Computed values

tetragonal BaY2AlO4N in I4/mcm was studied in PBEsol ΔSCF, scaled to measurement, where its predicted lowest Ce³⁺ 4f → 5d excitation energy equals 2.10 eV. tetragonal CsSr3Nb4O13 in P4/mmm was studied in r2SCAN meta-GGA, where its shear modulus G equals 56 GPa and its E-modulus equals 142 GPa. Within r2SCAN+U+rVV10, the (11-2) facet of brannerite-type MgV2O6 is found to have an E_surf of 1.10 J m-2. trigonal Y6Ge2RuS14 in P3 was studied in r2SCANh, where its calculated band gap equals 2.11 eV. Within HSE06 hybrid DFT, Ca4Ga2As2S3 in R-3m is found to have a calculated smallest direct band-gap energy Eg,dir of 1.63 eV and a calculated band gap including spin-orbit coupling of 1.42 eV. Within r2SCAN+rVV10, tetragonal Cd3ZnTe4 in I-42m is found to have a D_calc of 5.77 g/cm^3, an energy above the convex hull of competing phases of 4 meV atom⁻¹ and a cohesive energy of the solid of 2.48 eV/atom. Within r2SCAN+rVV10, orthorhombic CdTe2 in Pnnm is found to have a ⟨γ⟩_Wulff of 0.35 J m-2, a percentage area of the main crystallographic form in the equilibrium habit of 31 %, a flatness of the equilibrium crystal habit of 1.01, an elongation ratio of the Wulff shape of 1.03, a sphericity of the Wulff shape of 0.94 and a formation energy of a 5 nm nanoparticle of -0.174 eV/atom. Within r2SCAN meta-GGA, cubic Hg4Ir4O13 in F-43m is found to have a largest site-resolved magnetic moment of 0.44 μ_B, a μ_0M_s of 0.00 T, a magnitude of the spin polarisation of the Fermi-level density of states of 0.00 % and a ferromagnetic stabilization energy relative to the lowest competing magnetic order of -13 meV per magnetic atom. Na3InO3 in Pnma was studied in r2SCAN meta-GGA, where its heat of formation equals -1.56 eV/atom. Within r2SCAN meta-GGA, rhombohedral Ba2AuN in R-3m is found to have a magnetic moment per atom of 0.00 Bohr magnetons per atom. orthorhombic WO3 in Pnma was studied in HSE06+D3, where its average volume per atom equals 12.5 Å^3/atom. In experiments on WO3 (P21/c), the volume is 13.24 Å³/atom (diffraction). monoclinic In2GaN3 in Cm was studied in G0W0 with spin-orbit coupling, where its calculated band gap equals 1.22 eV. Within HSE06 hybrid DFT, tetragonal KLiMgTe2 in I-4m2 is found to have a calculated band gap of 3.01 eV. Within r2SCAN meta-GGA, hexagonal ReB2 in P6_3/mmc is found to have a calculated band gap of 0.00 eV. Within r2SCAN meta-GGA, orthorhombic SrSc3O5 in Cmcm is found to have a D_calc of 4.53 g/cm^3, an energy above the convex hull of competing phases of 41 meV atom⁻¹, a cohesive energy of the solid of 6.64 eV/atom and a D(EF) of 0.23 per eV per atom. Within r2SCAN meta-GGA, rhombohedral Fe3Co14Ni6B6 in R-3m is found to have a largest site-resolved magnetic moment of 3.16 μ_B, a μ_0M_s of 1.27 T, a magnitude of the spin polarisation of the Fermi-level density of states of 39 % and a ferromagnetic stabilization energy relative to the lowest competing magnetic order of 41 meV per magnetic atom. Within r2SCAN meta-GGA, Ba6V12O35(O2) in P1 is found to have a heat of formation of -2.77 eV/atom. Within r2SCAN+rVV10, the (111) facet of triclinic Hf2ON2 in P1 is found to have an E_surf of 1.75 J m-2. Zr15Ag2Hg2Sb in R-3m was studied in r2SCAN+rVV10, where its bulk modulus K equals 109 GPa. Within band alignment (HSE06, as a correction to r2SCAN+rVV10), the (10-10) surface of MnSe in P63mc (remark: about 0.3 eV less on a face of like energy) is found to have a HSE06 hole injection barrier from CdTe at the lowest-energy surface of 1.21 eV. monoclinic UO2(SeO3) in P2_1/m was studied in HSE06 hybrid DFT, where its calculated smallest direct band-gap energy Eg,dir equals 4.19 eV. Within a learned potential, harmonic, on a structure that the potential relaxed and DFT didn't, cubic Pb2La2O7 in Fd-3m is found to have a lowest Γ-point optical phonon frequency from a machine-learned potential (negative if imaginary) of 79 1/cm, a maximum phonon frequency at Γ from a machine-learned interatomic potential (no NAC) of 641 1/cm, a lowest cell-doubling zone-boundary phonon frequency (MLIP, imaginary modes shown as negative) of 63 1/cm, a MLIP minimum phonon frequency ω_min (negative if imaginary, otherwise 0) of 0 1/cm, a highest phonon wavenumber calculated with a machine-learning force field of 651 1/cm and a ⟨ωph⟩ (ML potential) of 296 1/cm. rhombohedral ScAl2B4 in R-3m was studied in r2SCAN meta-GGA, where its bulk modulus K equals 167 GPa. tetragonal Na2SrTeI2 in I4/mmm was studied in HSE06 hybrid DFT, where its calculated band gap equals 3.19 eV. Within r2SCAN meta-GGA, monoclinic Sc8InSe6S6 in Pm is found to have a shear modulus G of 31 GPa and an E-modulus of 75 GPa. triclinic TlLa8Ga3N12 in P-1 was studied in r2SCAN+rVV10, where its heat of formation equals -1.18 eV/atom. Within r2SCAN+rVV10, hexagonal Ag2ThF6 in P-62m is found to have a magnetic moment per atom of 0.00 Bohr magnetons per atom. monoclinic Mg8Hg6AlRuTe16 in Cm was studied in r2SCAN+rVV10, where its average volume per atom equals 33.3 Å^3/atom. Within the study of adsorption in HSE06 (starting from r2SCAN's structures), the (0001) facet of rhombohedral CuS in R-3m is found to have a ΔE_H* (HSE06) of 0.00 eV. trigonal TlRuTeO6 in P-31c was studied in r2SCAN meta-GGA, where its heat of formation equals -1.03 eV/atom. Within r2SCAN+U, monoclinic Ti20V3O48 in Cm is found to have an average volume per atom of 10.6 Å^3/atom. Within r2SCAN+rVV10, HgZn11Ga2Al2S16Cl4 in P-4 is found to have a bulk modulus K of 38 GPa.